{"formula": "Ca3RhN3", "sg": "P63/m", "xc": "r²SCAN", "volume per atom [Å^3/atom]": 16}
{"formula": "orthorhombic ZnSiN2", "xc": "G0W0 with spin-orbit coupling", "theoretical energy gap [eV]": 5.2}
{"formula": "zinc-blende AlAs", "sg": "F-43m", "xc": "r2SCAN, harmonic", "minimum optical phonon frequency at q = 0 (r2SCAN, imaginary given as negative) [1/cm]": 358, "r2SCAN maximum zone-center phonon frequency without the nonanalytic correction [1/cm]": 358, "softest cell-doubling zone-boundary phonon in r2SCAN (imaginary frequencies given as negative) [1/cm]": 79, "most negative vibrational frequency with the r2SCAN meta-GGA (0 if all frequencies are real) [1/cm]": 0, "highest phonon frequency calculated with r2SCAN [1/cm]": 399, "first moment of the normalized r2SCAN phonon density of states [1/cm]": 240, "experiment": "highest zone-centre phonon = 363 cm⁻¹ (zinc blende, Raman)"}
{"formula": "Y2V2O7", "sg": "P-1", "xc": "r2SCAN+U", "largest atom-resolved magnetic moment [μB]": 1.29, "μ_0M [T]": 0.15, "energy of the lowest non-ferromagnetic order relative to the ferromagnetic state [meV per magnetic atom]": 1}
{"formula": "CsMgP", "sg": "P4/nmm", "xc": "HSEsol", "theoretical smallest direct gap [eV]": 1.97, "theoretical band gap with SOC [eV]": 1.90, "ρ_calc [g cm⁻³]": 3.71, "energy relative to the most stable decomposition products [meV atom⁻¹]": -147}
{"formula": "RaPtS2", "sg": "Cmcm", "xc": "r2SCAN+U", "bulk modulus K [GPa]": 41}
{"formula": "NaZr3N4", "sg": "R-3m", "xc": "r²SCAN", "formation enthalpy [eV per atom]": -1.7}
{"formula": "Rh3Al2B2", "sg": "Cmmm", "xc": "r2SCAN, with independent particles", "extinction coefficient κ of the film at a wavelength of 365 nm": 1.55, "film refractive index at 365 nm": 2.54}
{"formula": "Sc5O7", "sg": "C2/m", "xc": "r2SCAN, with independent particles", "extinction coefficient κ of the film at a wavelength of 365 nm": 0.03, "film refractive index at 365 nm": 2.02}
{"formula": "Sc6IrZnO", "sg": "F-43m", "xc": "r²SCAN", "largest atom-resolved magnetic moment [μB]": 0.07, "μ_0M [T]": 0.07, "magnitude of the spin polarization at the Fermi level [%]": 13}
{"formula": "TlCoF5", "sg": "C2/c", "xc": "r²SCAN", "net magnetic moment μ [μB per atom]": 0.0}
{"formula": "Li2ZnSe2", "sg": "P3m1", "xc": "r²SCAN", "net magnetic moment μ [μB per atom]": 0.0}
{"formula": "LaSnSbO6", "sg": "P312", "xc": "DD-RSH-CAM with spin-orbit coupling", "theoretical energy gap [eV]": 6.6}
{"formula": "Ga4TiO8", "sg": "C2/m", "xc": "r2SCANh", "remark": "without LO-TO splitting", "highest Γ-point phonon frequency [1/cm]": 821}
{"formula": "Zn2SeS", "sg": "P-4m2", "xc": "Boltzmann equation in r2SCAN", "relative coherence contribution to the lattice thermal conductivity at 300 K (BTE, r2SCAN) [%]": 0.40, "max/min LTC anisotropy at 300 K (DFT-r2SCAN + BTE)": 1.14, "lattice thermal conductivity along the least conductive direction at 300 K (BTE, r2SCAN) [W/mK]": 17.57, "mean relative phonon linewidth at 300 K (BTE, r2SCAN) [%]": 1.35, "directionally averaged lattice thermal conductivity κ_L at 300 K from the r2SCAN phonon BTE [W/mK]": 19.21}
{"formula": "Rb2Mg5Ga3", "sg": "I4/mmm", "xc": "r²SCAN", "second-highest principal plasma energy divided by the highest": 1, "flat-surface absorptance averaged over the solar spectrum [%]": 41, "visible light transmission (VLT) at 10 nm film thickness [%]": 22, "LSPR quality factor −ε′/ε″ (λ = 633 nm)": 0.00, "633 nm reflectivity [%]": 53, "difference in reflectivity between polarization directions at a wavelength of 633 nm [points]": 3}
{"formula": "Cd2OTe", "sg": "I-42d", "xc": "LAK", "formation enthalpy [eV per atom]": -0.9}
{"formula": "Ba3SrMg2Te2O12", "sg": "R3m", "xc": "r²SCAN", "volume per atom [Å^3/atom]": 13}
{"formula": "K2HgSnTe4", "sg": "I-42m", "xc": "Boltzmann equation in r2SCAN", "relative coherence contribution to the lattice thermal conductivity at 300 K (BTE, r2SCAN) [%]": 12.92, "ratio of the largest to the smallest principal lattice thermal conductivity at 300 K calculated with r2SCAN": 2.55, "lowest directional κ_L at 300 K (r2SCAN) [W/mK]": 0.41, "mean relative phonon linewidth at 300 K (r2SCAN) [%]": 5.9, "directionally averaged lattice thermal conductivity κ_L at 300 K from the r2SCAN phonon BTE [W/mK]": 0.61}
{"formula": "Nd2Ni2Cd", "sg": "P4/mbm", "xc": "r²SCAN", "remark": "4f levels left out", "theoretical energy gap [eV]": 0.0}
{"formula": "LiNbO3-type FeScO3", "sg": "R3c", "xc": "r2SCAN+U", "net magnetic moment μ [μB per atom]": 0.0}
{"formula": "Ag2MgSnS4", "sg": "P-42m", "xc": "HSE06", "theoretical energy gap [eV]": 1.6}
{"formula": "GaGe2Sb", "sg": "I-42d", "xc": "r2SCAN+rVV10", "ρ_calc [g cm⁻³]": 5.44, "energy relative to the most stable decomposition products [meV atom⁻¹]": 111, "crystal binding energy relative to isolated atoms [eV per atom]": 3.48}
{"formula": "CO2-III", "sg": "Cmce", "xc": "rev-vdW-DF2", "ρ_calc [g cm⁻³]": 1.64, "energy relative to the most stable decomposition products [meV atom⁻¹]": 7, "experiment": "CO2 (solid, Pa-3): density = 1.53 g/cm³ (solid)"}